Computed values

PET-OMAD-S (machine-learned potential) gives VFeSb [F-43m] a polycrystalline Poisson's ratio ν (Hill average) of 0.374, a v$_{L}$ (polycrystal) of 5.181 km/s, a transverse elastic wave velocity in the polycrystal of 2.324 km/s and a Θ$_{D}$ (elastic) of 312.2 K.

PET-OMAD-S (machine-learned potential) predicts that rock-salt MgSe has a polycrystalline Poisson's ratio ν (Hill average) of 0.226, a v$_{L}$ (polycrystal) of 5.307 km/s, a transverse elastic wave velocity in the polycrystal of 3.157 km/s and a Θ$_{D}$ (elastic) of 382.1 K.

DFT (PBEsol) gives ZnTe [F-43m] (at 4 GPa) a polycrystalline Poisson's ratio ν (Hill average) of 0.343, a v$_{L}$ (polycrystal) of 4.065 km/s, a transverse elastic wave velocity in the polycrystal of 1.987 km/s and a Θ$_{D}$ (elastic) of 223.9 K. Experiment gives ZnTe (F-43m) at ambient pressure a Poisson's ratio of 0.3, a longitudinal speed of sound of 3.8 km/s (298 K) and a Debye temperature of 225.3 K (from elastic constants, ultrasonic elastic constants at low temperature).

DFT (PBEsol) predicts that rock-salt RbF has a polycrystalline Poisson's ratio ν (Hill average) of 0.286, a v$_{L}$ (polycrystal) of 3.503 km/s, a transverse elastic wave velocity in the polycrystal of 1.917 km/s and a Θ$_{D}$ (elastic) of 226.9 K. In the lab, it shows a Poisson's ratio of 0.299 (rock salt, 295 K, Hill average of single-crystal constants, ultrasonic pulse), a longitudinal speed of sound of 3.416 km/s (rock salt, 295 K, Hill average of single-crystal constants, ultrasonic pulse), a transverse speed of sound of 1.82 km/s (rock salt, polycrystal) and a Debye temperature of 224 K (from elastic constants).

DFT (PBE) predicts that rock-salt ZnO has a polycrystalline Poisson's ratio ν (Hill average) of 0.342, a v$_{L}$ (polycrystal) of 6.067 km/s, a transverse elastic wave velocity in the polycrystal of 2.973 km/s and a Θ$_{D}$ (elastic) of 458.3 K. Experiment gives ZnO (P63mc) a longitudinal speed of sound of 6.4 km/s (300 K) and a transverse speed of sound of 2.86 km/s (298 K). Experiment gives ZnO (wurtzite, P63mc) a Debye temperature of 416 K (calorimetric, low-temperature limit). Experiment gives ZnO (zincite, P63mc) a Poisson's ratio of 0.357.

DFT (PBEsol) predicts that β-HgS has a polycrystalline Poisson's ratio ν (Hill average) of 0.378, a v$_{L}$ (polycrystal) of 3.283 km/s, a transverse elastic wave velocity in the polycrystal of 1.453 km/s and a Θ$_{D}$ (elastic) of 165.8 K. Experiment gives HgS (cinnabar, P3121) a longitudinal speed of sound of 2.4 km/s and a transverse speed of sound of 1.27 km/s. Experiment gives HgS (phase not stated) a Debye temperature of 152 K (calorimetric, extrapolated to 0 K).

DFT (PBEsol) predicts that elpasolite K$_{2}$NaScF$_{6}$ [Fm$\bar{3}$m, No. 225] has a polycrystalline Poisson's ratio ν (Hill average) of 0.261, a v$_{L}$ (polycrystal) of 5.209 km/s, a transverse elastic wave velocity in the polycrystal of 2.962 km/s and a Θ$_{D}$ (elastic) of 396.3 K.

DFT (PBEsol) gives rock-salt YSb a polycrystalline Poisson's ratio ν (Hill average) of 0.261, a v$_{L}$ (polycrystal) of 4.335 km/s, a transverse elastic wave velocity in the polycrystal of 2.466 km/s and a Θ$_{D}$ (elastic) of 266.7 K.

rev-vdW-DF2 gives CsCl-type HfOs a polycrystalline Poisson's ratio ν (Hill average) of 0.270, a v$_{L}$ (polycrystal) of 4.695 km/s, a transverse elastic wave velocity in the polycrystal of 2.635 km/s and a Θ$_{D}$ (elastic) of 339.3 K.

DFT (PBE) predicts that zinc-blende AlP [F$\bar{4}$3m, No. 216] has a polycrystalline Poisson's ratio ν (Hill average) of 0.260, a v$_{L}$ (polycrystal) of 7.942 km/s, a transverse elastic wave velocity in the polycrystal of 4.525 km/s and a Θ$_{D}$ (elastic) of 543.9 K. In the lab, it shows a Debye temperature of 687 K (300 K).

DFT-LDA gives B1 PbS a polycrystalline Poisson's ratio ν (Hill average) of 0.275, a v$_{L}$ (polycrystal) of 3.734 km/s, a transverse elastic wave velocity in the polycrystal of 2.079 km/s and a Θ$_{D}$ (elastic) of 235.9 K. In experiments on it, the Poisson's ratio is 0.27 (polycrystal), the longitudinal speed of sound is 4.08 km/s (cubic, 298 K), the transverse speed of sound is 2.049 km/s (295 K, Voigt-Reuss-Hill average of measured elastic constants) and the Debye temperature is 229 K (rock salt, 300 K).

DFT (PBEsol) predicts that rock-salt ScN has a polycrystalline Poisson's ratio ν (Hill average) of 0.191, a v$_{L}$ (polycrystal) of 9.982 km/s, a transverse elastic wave velocity in the polycrystal of 6.167 km/s and a Θ$_{D}$ (elastic) of 905.6 K. When ScN (Fm-3m) is measured, the Debye temperature is 721 K.

DFT (PBEsol) gives rock-salt PbTe a polycrystalline Poisson's ratio ν (Hill average) of 0.247, a v$_{L}$ (polycrystal) of 3.132 km/s, a transverse elastic wave velocity in the polycrystal of 1.814 km/s and a Θ$_{D}$ (elastic) of 186.1 K. Experiment gives it a Poisson's ratio of 0.27 (cubic, 293 K, polycrystal average from single-crystal data), a longitudinal speed of sound of 2910 m/s, or 2.91 km/s (rock-salt, ultrasonic), a transverse speed of sound of 1559 m/s and a Debye temperature of 168 K (rocksalt, single crystal, calorimetric, thermal relaxation calorimetry).

DFT (PBEsol) gives zinc-blende BN (4 GPa) a polycrystalline Poisson's ratio ν (Hill average) of 0.128, a v$_{L}$ (polycrystal) of 16.17 km/s, a transverse elastic wave velocity in the polycrystal of 10.56 km/s and a Θ$_{D}$ (elastic) of 1916 K. Experiment gives BN (cubic, F-43m) at ambient pressure a Poisson's ratio of 0.15. Experiment gives BN (zinc blende, F-43m) at ambient pressure a longitudinal speed of sound of 16000 m/s, or 16 km/s (orientational average, inelastic X-ray scattering). Experiment gives BN (zincblende, F-43m) at ambient pressure a transverse speed of sound of 10.78 km/s (orientational average, from measured elastic moduli) and a Debye temperature of 1700 K (derived from infrared spectrum, infrared spectroscopy).

PET-OMAD-S (machine-learned potential) gives MgAgBi [F$\bar{4}$3m, No. 216] a polycrystalline Poisson's ratio ν (Hill average) of 0.375, a v$_{L}$ (polycrystal) of 3.051 km/s, a transverse elastic wave velocity in the polycrystal of 1.366 km/s and a Θ$_{D}$ (elastic) of 158.3 K.

DFT (PBEsol) predicts that B20 OsSi has a polycrystalline Poisson's ratio ν (Hill average) of 0.339.

DFT (PBEsol) predicts that NaSbF$_{6}$ [Fm$\bar{3}$m, No. 225] (5 GPa) has a polycrystalline Poisson's ratio ν (Hill average) of 0.379.

DFT (PBEsol) gives NbFeSb half-Heusler (6 GPa) a polycrystalline Poisson's ratio ν (Hill average) of 0.304, a v$_{L}$ (polycrystal) of 6.097 km/s, a transverse elastic wave velocity in the polycrystal of 3.236 km/s and a Θ$_{D}$ (elastic) of 422.9 K. Measurements on NbFeSb (F-43m) at ambient pressure find a Debye temperature of 375 K (polycrystal, calorimetric, C/T vs T² fit below 11 K).

DFT (PBEsol) predicts that Mo [Im-3m] has a polycrystalline Poisson's ratio ν (Hill average) of 0.304, a v$_{L}$ (polycrystal) of 6.582 km/s, a transverse elastic wave velocity in the polycrystal of 3.492 km/s and a Θ$_{D}$ (elastic) of 467.4 K. In experiments on it, the Poisson's ratio is 0.3, the longitudinal speed of sound is 6250 m/s (bcc), the transverse speed of sound is 3350 m/s (298 K) and the Debye temperature is 380 K (bcc, 298 K).

DFT (PBEsol) gives rock-salt MgS [Fm$\bar{3}$m, No. 225] a polycrystalline Poisson's ratio ν (Hill average) of 0.216, a v$_{L}$ (polycrystal) of 7.504 km/s, a transverse elastic wave velocity in the polycrystal of 4.517 km/s and a Θ$_{D}$ (elastic) of 574.3 K.

PET-OMAD-S (machine-learned potential) predicts that Na [Im-3m] has a polycrystalline Poisson's ratio ν (Hill average) of 0.377. When it is measured, the Poisson's ratio is 0.342 (bcc).

PET-OMAD-S (machine-learned potential) predicts that zinc-blende BP [F$\bar{4}$3m, No. 216] has a polycrystalline Poisson's ratio ν (Hill average) of 0.173, a v$_{L}$ (polycrystal) of 10.60 km/s, a transverse elastic wave velocity in the polycrystal of 6.666 km/s and a Θ$_{D}$ (elastic) of 966.9 K. As measured, it has a Poisson's ratio of 0.19 and a Debye temperature of 975 K (adamantine, single crystal).

DFT (PBEsol) gives B1 LiCl (2.5 GPa) a polycrystalline Poisson's ratio ν (Hill average) of 0.236, a v$_{L}$ (polycrystal) of 6.064 km/s, a transverse elastic wave velocity in the polycrystal of 3.563 km/s and a Θ$_{D}$ (elastic) of 474.4 K. Experimentally, LiCl (Fm-3m) at ambient pressure has a Debye temperature of 429 K (from elastic constants, ultrasonic elastic constants at low temperature). Experimentally, LiCl (NaCl structure, Fm-3m) at ambient pressure has a longitudinal speed of sound of 5.26 km/s (polycrystal, derived from elastic constants and density, VRH average). Experimentally, LiCl (rock salt, Fm-3m) at ambient pressure has a Poisson's ratio of 0.248 (295 K, Hill average of single-crystal constants, ultrasonic pulse) and a transverse speed of sound of 3.108 km/s (300 K, Hill average of single-crystal constants, ultrasonic pulse).

DFT (PBEsol) predicts that perovskite-type YRh$_{3}$B has a polycrystalline Poisson's ratio ν (Hill average) of 0.294, a v$_{L}$ (polycrystal) of 5.915 km/s, a transverse elastic wave velocity in the polycrystal of 3.197 km/s and a Θ$_{D}$ (elastic) of 437.7 K.